First-principles data

Within GFN1-xTB (tight binding), W8Hg [I4/mmm] (+3.6% uniaxial strain along [001]) is found to have a minimum optical phonon frequency ω_min at the Γ point (imaginary modes negative) of 55.76 cm⁻¹. Within r²SCAN, TaLaCa₂O₆ [C2/m, #12] is found to have a hole conductivity effective mass (directional harmonic mean) of 2.275 mₑ. Within r²SCAN, TlSbTeO6 [P312] is found to have a V/N of 17 Å3/atom. ZrHfO₄ [I4₁/a, #88] was studied in GGA-PBEsol, where its minimum optical phonon frequency ω_min at the Γ point (imaginary modes negative) equals 83.70 cm⁻¹, its Tr(κL)/3 at 300 K equals 3.783 W/(m K), its lattice thermal conductivity κ⊥ (normal to c) at 300 K equals 4.039 W/(m K), its lattice thermal conductivity in the c direction at 300 K equals 3.272 W/(m K) and its average κL at 300 K (isotopically pure) equals 3.788 W/(m K). Na₄OBrI [I4mm, #107] was studied in GGA-PBEsol, where its ΔEf equals -1.4 eV atom⁻¹. Cd₅ZnMgO₇ [Cm, #8] was studied in AM05 (remark: doubtful: it includes the strain energy of another functional's geometry), where its excess enthalpy over a mechanical mixture of Imm2 MgZn₆O₇ and Imm2 MgCd₆O₇ equals 4.948 meV per atom. Mn3AuN [P-4m2] was studied in MACE-MPA-0 (machine-learned potential) (remark: doubtful), where its θD^el equals 382.5 K. Within MS-B86bl, Pb₆SiO₈ [F4̄3m, #216] is found to have a computed Eg^dir of 2.585 eV. Within r²SCAN, Cu₂ScLaO₂Te₂ [P4mm, #99] is found to have a V/N of 19 Å3/atom. Bi₃Zn₂Ba₄P [Cm, #8] was studied in GGA-PBEsol, where its ΔEf equals -0.8 eV atom⁻¹. Hf4Al2CN [P-3m1] was studied in GGA-PBEsol, where its elastic stiffness constant C33 equals 259.7 GPa, its elastic stiffness constant C44 equals 121.7 GPa, its Voigt-Reuss-Hill Poisson ratio ν_VRH equals 0.210, its polycrystalline longitudinal sound velocity equals 5.377 km s⁻¹, its transverse acoustic velocity vT in polycrystalline form equals 3.258 km s⁻¹ and its θD^el equals 427.0 K. chalcopyrite AlAgTe₂ (-0.8% biaxial strain in the (110) plane) was studied in r2SCAN+D3(BJ), where its V/N equals 30 Å3/atom. In experiments on unstrained AlAgTe2 (I-42d), the volume is 29.31 Å³/atom (diffraction). Within PET-OMat-S (machine-learned potential), SnInAg₂Sb₂ [R3m, #160] is found to have a V/N of 26 Å3/atom. Y6InBiCO [F-43m] was studied in r²SCAN, where its density of states within about 0.4 eV of the Fermi energy equals 0.608 states/eV per atom, its ω_max(Γ) of the simulation cell equals 456.1 cm⁻¹ and its excess enthalpy over a mechanical mixture of Fm3̄m Y₆InBiO₂ and Fm3̄m Y₆InBiC₂ equals -24.91 meV per atom. AlCu₂Sr [P6₃/mmc, #194] was studied in r2SCAN+D3(BJ)-ATM, where its ΔEf equals -0.2 eV atom⁻¹. Within r²SCAN, SnGeSi [P-3m1] (+5.4% shear strain between [11-20] and [1-100]) is found to have a density of states within about 0.2 eV of the Fermi energy of 0.042 states/eV per atom, an E_strained − E_unstrained of 10.47 meV per atom and a shear stress σs of 2.391 GPa. Within r²SCAN, InCa₃O [Pm3̄m, #221] (at 4 GPa) is found to have an electron-phonon coupling strength λ of 0.415 and an electron mean free path at 300 K of 5.212 nm. Within GGA-PBEsol, AgCu₄Au [F4̄3m, #216] (remark: without LO-TO splitting) is found to have a highest optical phonon frequency at Γ of 344 cm⁻¹. Within LDA+SOC, GaMnGe [P4/nmm, #129] (-1.6% uniaxial strain along [100]) is found to have a total magnetic moment per atom of 0.7 μB per atom. Experimentally, unstrained GaMnGe (P4/nmm) has a net moment of 0.553 μB/atom (at 4.2 K, from the saturation magnetisation). ZnCd₅Se₃Te₃ [P3m1, #156] was studied in Stillinger-Weber (force field), where its V/N equals 30 Å3/atom. Within SOGGA, AuSrGe₃ [I4mm, #107] is found to have a minimum optical phonon frequency ω_min at the Γ point (imaginary modes negative) of 71.74 cm⁻¹. VBaN₃ [Cmcm, #63] was studied in GGA-PBEsol, where its V/N equals 15 Å3/atom. Within r²SCAN, stannite SnHgCu₂Te₄ is found to have an a of 6.259 Å, a c of 12.36 Å, a D_calc of 6.561 g/cm3, an average nearest-neighbor distance of 2.643 Å and a mean nearest-neighbour (NN) distance of tellurium for a coordination number of 4 of 2.705 Å. Experiment gives it a = 6.191, c = 12.263 Å (stannite, 300 K) and a density of 6.66 g/cm³ (tetragonal, directly measured density). Within DSH, SnPdSe₃ [C2/m, #12] is found to have a computed band gap of 1.7 eV.